At the PET-MAD-S 1.6 (machine-learned potential) level, TiS2 (space group P42/mnm) (at 2 GPa) (remark: without LO-TO splitting) shows a highest Γ-point phonon frequency of 411 1/cm.
According to PBEsol, Tl3VO4 (space group Imm2) (-0.75% uniaxial strain along [100]) (remark: without LO-TO splitting) has a highest Γ-point phonon frequency of 821 1/cm.
According to HSE06, B2CoFe (space group Imm2) (in the FeRuB2 lattice) (remark: doubtful; without LO-TO splitting) has a highest Γ-point phonon frequency of 768 1/cm.
At the PBEsol level, RbLaIn2Br6 (space group R3) (remark: without LO-TO splitting) shows a highest Γ-point phonon frequency of 153 1/cm.
At the HSE06 level, Hf2NTi (space group P6_3/mmc) (remark: without LO-TO splitting) shows a highest Γ-point phonon frequency of 510 1/cm.
According to r2SCAN, InLaTe2 (space group Amm2) (remark: without LO-TO splitting) has a highest Γ-point phonon frequency of 161 1/cm.
At the PET-OMat-S (machine-learned potential) level, LiHgSBr (space group P3m1) (remark: without LO-TO splitting) shows a highest Γ-point phonon frequency of 309 1/cm.
At the PET-OMat-S (machine-learned potential) level, Fe3Ga2Al (space group P4/mmm) (remark: without LO-TO splitting) shows a highest Γ-point phonon frequency of 311 1/cm.
According to MACE-MPA-0 (machine-learned potential), As2Ga2MgO7 (space group R32) (remark: without LO-TO splitting) has a highest Γ-point phonon frequency of 892 1/cm.
At the PBEsol level, CuGdO2 (space group P6_3/mmc) (pressurized to 4.5 GPa) (remark: without LO-TO splitting) shows a highest Γ-point phonon frequency of 751 1/cm.
At the PBEsol level, SrCuSn2Si (space group I4mm) (remark: without LO-TO splitting) shows a highest Γ-point phonon frequency of 328 1/cm.
According to PBEsol, BMgN2Na (space group I-4m2) (uniaxial strain ∥ [001]: -2.25%, transverse dimensions constant) (remark: without LO-TO splitting) has a highest Γ-point phonon frequency of 1702 1/cm.
At the r2SCAN level, Br2CdClNa (space group P2_1/m) (remark: without LO-TO splitting) shows a highest Γ-point phonon frequency of 239 1/cm.
According to PBEsol, Ga3N2As (space group P3m1) (+2% biaxial strain in the (10-10) plane, other dimensions held) (remark: without LO-TO splitting) has a highest Γ-point phonon frequency of 604 1/cm.
According to PBEsol, Sc2Te3 (space group C2/c) (remark: without LO-TO splitting) has a highest Γ-point phonon frequency of 253 1/cm.
At the PBEsol level, C4Mo2SiZr (space group P3m1) (biaxial ε_∥ = -0.5%, (10-10) plane) (remark: without LO-TO splitting) shows a highest Γ-point phonon frequency of 760 1/cm.
According to PBEsol, F2Lu2OSe (space group R-3m) (in the La2OSeF2 lattice) (remark: without LO-TO splitting) has a highest Γ-point phonon frequency of 510 1/cm.
According to r²SCAN+D3(BJ), AsCl4La4P (space group C2/m) (remark: without LO-TO splitting) has a highest Γ-point phonon frequency of 277 1/cm.
At the SevenNet-l3i5 (machine-learned potential) level, B2CaGa2O7 (space group R32) (remark: without LO-TO splitting) shows a highest Γ-point phonon frequency of 1208 1/cm.
At the r2SCAN level, monoclinic Ag2CO3 (pressurized to 4 GPa) (remark: without LO-TO splitting) shows a highest Γ-point phonon frequency of 1543 1/cm.
At the HSE06 level, TiSe (space group P63/mmc) (+1% uniaxial strain along [0001], other dimensions held) (remark: without LO-TO splitting) shows a highest Γ-point phonon frequency of 270 1/cm.
According to HSE06, Cu3Au-type Ir3V (+3% axial strain in the [001] direction) (remark: without LO-TO splitting) has a highest Γ-point phonon frequency of 197 1/cm.
According to r2SCAN, δ-Al3Pd2 (pressurized to 3 GPa) (remark: without LO-TO splitting) has a highest Γ-point phonon frequency of 351 1/cm.
At the PET-OMAD-S (machine-learned potential) level, CuHfInPt (space group F-43m) (remark: without LO-TO splitting) shows a highest Γ-point phonon frequency of 155 1/cm.
At the HSE06 level, FeInMn2 (space group F-43m) (remark: not the ground state; without LO-TO splitting) shows a highest Γ-point phonon frequency of 199 1/cm.
According to SOGGA, CdHg5S4Te2 (space group P3m1) (remark: without LO-TO splitting) has a highest Γ-point phonon frequency of 274 1/cm.
According to PET-OMAD-S+D3(BJ) (machine-learned potential), MgCdHg2Se4 (space group I-42m) (remark: without LO-TO splitting) has a highest Γ-point phonon frequency of 288 1/cm.
At the HSE06 level, Mg2HgZnTe4 (space group Pmm2) (remark: without LO-TO splitting) shows a highest Γ-point phonon frequency of 262 1/cm.
According to PBEsol, Au5Fe (space group Cmmm) (in the PdAu5 lattice) (remark: without LO-TO splitting) has a highest Γ-point phonon frequency of 163 1/cm.
According to MACE-MPA-0 (machine-learned potential), MgS4Sr (space group I222) (remark: without LO-TO splitting) has a highest Γ-point phonon frequency of 440 1/cm.
According to r2SCAN, FH2K2Na (space group Cm) (biaxial ε_∥ = -2.4%, (001) plane) (remark: without LO-TO splitting) has a highest Γ-point phonon frequency of 931 1/cm.
According to MACE-MPA-0 (machine-learned potential), MgGa2O4 (space group Cmcm) (remark: without LO-TO splitting) has a highest Γ-point phonon frequency of 663 1/cm. When MgGa2O4 (alloy, Fd-3m) is measured, the highest zone-centre phonon is 744 cm⁻¹ (Raman).